mBEEF gives ZnLa2Ge [Fm-3m] a density of states within about 0.2 eV of the Fermi level of 0.671 states/eV per atom and a mean Fermi velocity of 3.776 10⁵ m/s.
DFT (PBEsol) gives InN [F-43m] (remark: without LO-TO splitting) a top optical phonon of 453 cm⁻¹. When InN (F-43m) is measured, the highest zone-centre phonon is 457 cm⁻¹ (film, Raman scattering).
PET-MAD-S 1.6 (machine-learned potential) predicts that Al5AsSb4 [R3m] (2 GPa) has a volume of 27.2 Å³ per atom.
DFT (PBEsol) predicts that TaAl2C3 [P-3m1] has a volume of 10.2 Å³ per atom.
DFT (PBEsol) gives Ti2Co [I4/mmm] (at 2 GPa) a calculated band gap of 0.00 eV. In the lab, Ti2Co (Fd-3m) at ambient pressure shows a band gap of 0 eV (a metal, no gap).
PBEsol+DMFT predicts that PdRb2S2 [Immm] (uniaxial strain ε = -0.5% along [100]) has a calculated band gap of 1.54 eV.
DD-RSH-CAM+SOC predicts that LaAgOSe [P4/nmm] (-1% uniaxial strain along [001]) has a calculated smallest direct gap of 2.466 eV.
GAM gives NiSr2BaS2O2 [P1] a largest spin moment on one atom of 1.231 μB.
DFT (PBEsol) predicts that CdBe3Se2Te2 [C2] has a mean distance from Be to its 4 nearest neighbours of 2.355 Å and a mean distance from Cd to its 4 nearest neighbours of 2.665 Å.
DFT (PBEsol) predicts that AlCoSi [P2_1/m] has a lowest optical phonon at the zone centre (negative if imaginary) of 181.7 cm⁻¹, an electron-phonon coupling constant λ of 0.827 and an electrons' mean free path at 300 K of 4.992 nm.
vdW-DF-C09 gives ZnAuLa2Si2 [P-6m2] a volume of 22.5 Å³ per atom.
DFT (PBEsol) predicts that NiHfY [P4/nmm] has a density of states within about 0.2 eV of the Fermi level of 0.944 states/eV per atom, a shear modulus (Hill average) of 36.97 GPa, a Young's modulus (Hill average) of 97.96 GPa, an elastic constant C11 of 148.1 GPa, an elastic constant C12 of 58.24 GPa and an elastic constant C13 of 69.07 GPa.
HSE06 hybrid DFT gives Al5RhIr4 [P4/m] a calculated band gap of 0.00 eV.
HSE06 hybrid DFT gives InPd3 [Pm-3m] (ε = +2% along [001], all other strain components zero) a density of states within about 0.2 eV of the Fermi level of 0.463 states/eV per atom, a mean Fermi velocity of 5.491 10⁵ m/s, an energy relative to the unstrained cell of 3.185 meV/atom and a uniaxial stress, positive in tension of 3.136 GPa.
r2SCAN meta-GGA predicts that Al4In2N3P3 [P3m1] (remark: without LO-TO splitting) has a top optical phonon of 728 cm⁻¹.
r2SCAN meta-GGA predicts that AlGaCu2S4 [I-4] has a lattice constant a of 5.308 Å, a lattice constant c of 10.49 Å, a density of 3.956 g/cm³ and a mean distance to the nearest neighbour of 2.278 Å.
DFT (PBEsol) gives Ga4BSb5 [Imm2] a lowest optical phonon at the zone centre (negative if imaginary) of 46.52 cm⁻¹.
r2SCANh predicts that YNa2SbO4 [P2/m] has a volume of 13.9 Å³ per atom.
AM05 predicts that Mn3VGe2C2 [P3m1] has a density of states within about 0.2 eV of the Fermi level of 0.568 states/eV per atom, a spin polarisation near the Fermi level of -32.54 % and a largest spin moment on one atom of 1.912 μB.
r2SCAN meta-GGA predicts that AlInP2 [P-4m2] ((100) biaxial strain, ε_∥ = +3%, ε_⊥ = 0) has a mean distance to the nearest neighbour of 2.487 Å, a shortest distance from In to its first shell of neighbours of 2.569 Å and a longest distance from In to its first shell of neighbours of 2.598 Å.
DFT (PBEsol) gives CuLa2Si [Amm2] a Poisson's ratio (Hill average) of 0.344, a longitudinal speed of sound in a polycrystal of 3.508 km/s, a transverse speed of sound in a polycrystal of 1.709 km/s and an elastic Debye temperature of 197.9 K.
r2SCAN meta-GGA predicts that Pt2BaAs2 [I4/mmm] has a volume of 21.9 Å³ per atom.
r2SCAN+rVV10 predicts that Al3CoIr2Ti3 [P-62m] has an energy of formation of -0.80 eV per atom.
r2SCAN meta-GGA gives In2TlSc3Te6 [C2/m] a mean distance from In to its 6 nearest neighbours of 3.387 Å and a mean distance from Tl to its 6 nearest neighbours of 3.406 Å.
HSE06 hybrid DFT gives rocksalt TiN [Fm-3m] (+1% (001) biaxial strain) a calculated band gap of 0.00 eV. When unstrained TiN (rock-salt (B1), Fm-3m) is measured, the band gap is 0 eV (a metal, no gap).
PET-OMat-S+D3(BJ) (machine-learned potential) gives Hg2PI2 [P-1] a bulk modulus of 16 GPa.
DFT (PBEsol) gives CuNi3 [Fmmm] a calculated band gap of 0.00 eV.
HSEsol gives Al2GaP3 [P3m1] (1 GPa) a calculated smallest direct gap of 3.005 eV.
MS2 predicts that Tl2MgSe4 [P-42m] has a mean electron mass of 0.10 electron masses.
r2SCAN meta-GGA predicts that PdK2H2 [I4/mmm] has a volume of 20.6 Å³ per atom.
r2SCAN meta-GGA predicts that CrLi2OCl5 [Cm] has a volume of 22.3 Å³ per atom.
vdW-DF3-opt1 gives AgYBa2O4 [P4/mmm] a volume of 19.9 Å³ per atom.